Benchmark for Hg2SO4 (P2/c)

Formation energy
- calculated, PET-OMat (a learned potential that was trained on PBE), at its own relaxed structure and not DFT's: -0.941 eV/atom
- calculated, vdW-DF-cx: -0.967 eV/atom
- calculated, r2SCAN0: -1.095 eV/atom
- calculated, BEEF-vdW: -0.881 eV/atom
- calculated, r2SCANh: -1.067 eV/atom
- calculated, BEEF-vdW, with its ensemble's spread: -0.881 eV/atom
- calculated, r2SCAN+rVV10, corrected for spin-orbit coupling: -1.07 eV/atom
- calculated, r2SCAN: -1.051 eV/atom
- calculated, HSE06: -1.012 eV/atom
- calculated, LDA: -1.181 eV/atom
- calculated, PBE: -0.938 eV/atom
- calculated, HSE06+D3: -1.022 eV/atom
- calculated, PBEsol: -1.007 eV/atom
- calculated, PBE0: -1.018 eV/atom
- measured: -743.09 kJ/mol, or -1.1002 eV/atom (formation enthalpy, 298 K)

Volume
- calculated, PET-OMat (a learned potential that was trained on PBE), at its own relaxed structure and not DFT's: 18.36 Å³/atom
- calculated, vdW-DF3-opt2: 16.97 Å³/atom
- calculated, optB88-vdW: 17.2 Å³/atom
- calculated, HSE06: 17.72 Å³/atom
- calculated, r2SCAN+D3: 16.62 Å³/atom
- calculated, r2SCAN0: 16.68 Å³/atom
- calculated, r2SCAN: 16.91 Å³/atom
- calculated, r2SCANh: 16.81 Å³/atom
- calculated, PBE0: 17.65 Å³/atom
- calculated, HSEsol: 16.65 Å³/atom
- calculated, vdW-DF-cx: 16.94 Å³/atom
- calculated, PBE: 18.51 Å³/atom
- calculated, PBEsol: 16.96 Å³/atom
- calculated, LDA: 15.84 Å³/atom
- measured: 16.61 Å³/atom (diffraction)